First-principles data

HSE06 hybrid DFT run on BaNb2O3(AsO4)2 [R-3m] finished: computed E_g = 3.6 eV
HSE06 hybrid DFT run on alpha-lithium alanate finished: computed E_g = 5.7 eV
HSE06 hybrid DFT run on Mg2BN2Cl [C2/c, #15] finished: computed E_g = 4.8 eV
GW (G0W0 from HSE06) run on Sc3GaO6 [R-3, #148] finished: computed E_g = 7.6 eV
HSE06 hybrid DFT run on Ta2SbO6F [Imma] finished: computed E_g = 3.3 eV
HSE06 hybrid DFT run on HfP2S6 [Fdd2, #43] finished: computed E_g = 3.3 eV
HSE06 hybrid DFT run on KLi2Sb [Pmmn] finished: computed E_g = 1.5 eV
HSE06 hybrid DFT run on tetragonal strontium nickel tungstate finished: computed E_g = 4.3 eV [expt.: band gap 3.17 eV (powder, diffuse reflectance)]
HSE06 hybrid DFT run on Li3Mg5PbBi3 [R3m, #160] finished: computed E_g = 0.6 eV
r2SCAN+U+rVV10 run on NbVCl6 [P-31m, #162] finished: computed E_g = 0.4 eV
G0W0 with spin-orbit coupling run on Ag2HgSnSe2S2 [C2, #5] finished: computed E_g = 0.5 eV
r2SCAN meta-GGA run on LaRhHg [Cmcm, #63] finished: computed E_g = 0.0 eV
HSE06 hybrid DFT run on Sr3Fe2O5 [Immm, #71] finished: computed E_g = 2.1 eV
DFT (PBEsol) run on LiPtAl2 [Fm-3m, #225] finished: computed E_g = 0.0 eV
r2SCAN+rVV10 run on dirubidium tetrathiomolybdate [Pnma, #62] finished: computed E_g = 1.7 eV
HSE06 hybrid DFT run on AgZn2InTe4 [I-4, #82] finished: computed E_g = 1.3 eV
DD-RSH-CAM with spin-orbit coupling run on BeCdSi2As4 [I-4, #82] finished: computed E_g = 1.7 eV
r2SCAN+U run on CoMnV4O12 [C2/m, #12] finished: computed E_g = 1.6 eV
HSE06 hybrid DFT run on Ca4NiCo3Si8O24 [P1] finished: computed E_g = 4.8 eV
HSE06 hybrid DFT run on Sr2Mg2P3 [C2/m] finished: computed E_g = 1.1 eV
r2SCAN meta-GGA run on calcium tetraboride [P4/mbm, #127] finished: computed E_g = 0.0 eV
HSE06 hybrid DFT run on mitscherlichite (K2CuCl4·2H2O) finished: computed E_g = 3.4 eV
GW (G0W0 from r2SCAN) run on Tl2S3 [Cmc21] finished: computed E_g = 1.5 eV
r2SCAN meta-GGA run on L10 MnIr [P4/mmm] finished: computed E_g = 0.0 eV